Computed values

formula; space group; system; experiment; theory; remark; result
CdISb; P2_1/m; -; -; SevenNet-0+D3(BJ) (machine-learned potential); "doubtful; without LO-TO splitting"; maximum zone-center phonon frequency (no LO-TO splitting) 178 1/cm
Al3CN5Ti3; P3m1; -; -; r2SCAN; -; "a 2.946 Å; lattice parameter c 14.49 Å; density 4.674 g/cm^3; ⟨dNN⟩ 2.066 Å"
K2Na2PoSe; P4/nmm; -; -; LDA; without LO-TO splitting; maximum zone-center phonon frequency (no LO-TO splitting) 218 1/cm
C7H11NO5; P-1; -2% uniaxial strain along [010]; unstrained C7H11NO5 (P-1): volume = 9.05 Å³/atom (295 K, diffraction); HSE06+D3(BJ); -; V/N 8.8 Å3/atom
Nb2Se6Zr; C2/m; -; -; HSE06+D3(BJ); -; V/N 21.7 Å3/atom
BaZn2Si; R3m; -; -; HSE06; -; theoretical band gap 0.00 eV
SrPbPBr; Pmm2; -; -; rMGGAC; -; "absorption edge at α = 10 μm⁻¹ 2.607 eV; reflectance (589 nm) 20.93 %; RI at 589 nm 2.615; optical extinction coefficient at a wavelength of 589 nm 0.401; RI at 193 nm 1.232; optical extinction coefficient at a wavelength of 193 nm 1.051"
MgV4Co5; P4/mmm; -; -; r2SCAN; doubtful: two programs disagree under PBEsol; "RI at 589 nm 4.755; optical extinction coefficient at a wavelength of 589 nm 3.211; RI at 193 nm 1.014; optical extinction coefficient at a wavelength of 193 nm 2.190"
MgO; R3m; on the lattice of ZnO; unstrained MgO (rock-salt, Fm-3m): band gap = 7.8 eV (approximate); PBEsol; -; theoretical band gap 3.56 eV
body-centered cubic Ar; -; -; Ar (solid, Fm-3m): band gap = 14.16 eV; HSE06+D3; -; theoretical band gap 10.16 eV
Ni2Se; Cmcm; -2% uniaxial strain along [001]; -; r²SCAN+rVV10; -; V/N 15.1 Å3/atom
BeCd3TeS3; Amm2; on the lattice of BeHg3TeS3; -; r2SCAN; -; median photon energy hν for optical transitions 5.798 eV
NbNi4Al; F-43m; -; -; PBEsol; -; "mean density of states in a window of roughly ±0.2 eV centred on EF 1.042 states/eV per atom; isotropic shear modulus μ (Hill approximation) 90.89 GPa; Hill Young's modulus EH 239.1 GPa; stiffness matrix element C11 308.8 GPa; stiffness matrix element C12 169.6 GPa; stiffness matrix element C44 108.7 GPa"
Cl4MoOTl; C2; +3% uniaxial strain along [001], other dimensions held; -; HSE06; -; magnetic moment 0.14 μ_B/atom
BiCZr6; R-3; -; -; MS-B86bl; -; V/N 21.4 Å3/atom
FeCuSb2O6; R3; -; -; PET-OMat-S (machine-learned potential); -; V/N 14.1 Å3/atom
As4Fe2MoW; Pm; -; -; PET-OMat-S (machine-learned potential); -; "isotropic shear modulus μ (Hill approximation) 71.59 GPa; Hill Young's modulus EH 183.9 GPa; Voigt-Reuss-Hill Poisson ratio ν_VRH 0.285; longitudinal wave speed cL in a polycrystal 5.080 km/s; S-wave velocity of the polycrystalline material 2.787 km/s; Debye temperature from elastic wave velocities 370.5 K"
Ag2MgSc; P4/mmm; -; -; HSE06; -; formation energy -0.26 eV per atom
β-InSe; -; -2% uniaxial strain along [0001]; -; LDA; -; "total energy per atom referenced to zero strain 1.680 meV atom⁻¹; uniaxial stress (tension positive) -0.957 GPa"
CClN; Pmmn; at 3 GPa; -; mBEEF; -; electron band mass 0.85 m₀
B11 AuTi; P4/nmm; -; AuTi (Pm-3m): volume = 17.23 Å³/atom (diffraction); PBEsol; -; V/N 16.4 Å3/atom
NaRhS2; P-3m1; -; -; LDA; -; bulk modulus B 78 GPa
GaO; P4_12_12; -; -; LDA; -; V/N 15.9 Å3/atom
CoCr; P-6m2; -; -; MEAM (force field); -; V/N 11.3 Å3/atom
URuSb2; P4/nmm; -; -; PBEsol+SOC; doubtful; "mean density of states in a window of roughly ±0.2 eV centred on EF 1.357 states/eV per atom; maximum site-projected spin moment 0.541 Bohr magnetons; magnitude of the largest atomic orbital magnetic moment 0.830 Bohr magnetons"
Cd4S2SeTe; Amm2; +0.8% biaxial strain in the (100) plane; -; LDA; -; "total energy per atom referenced to zero strain 0.941 meV atom⁻¹; half-trace of the in-plane stress tensor (compression negative) 0.676 GPa"
Ca4N4Ti; P-1; -3% uniaxial strain along [001]; -; PBEsol; -; theoretical band gap 1.61 eV
RuAl3; P63/mmc; +1% biaxial strain in the (11-20) plane; -; r²SCAN+rVV10; -; mean density of states in a window of roughly ±0.2 eV centred on EF 0.241 states/eV per atom
C3N4Zr7; R-3m; -1% uniaxial strain along [11-20]; -; r2SCAN; -; V/N 12.5 Å3/atom
CuGePd2; Fm-3m; on the lattice of Pd2CuSn; -; HSE06; -; theoretical band gap 0.00 eV
Au6In2Ag; C2/m; -; -; HSE06; -; mean density of states in a window of roughly ±0.2 eV centred on EF 0.205 states/eV per atom
AgIr5; P4/mmm; on the lattice of Ir5Cu; -; r2SCAN; -; theoretical band gap 0.00 eV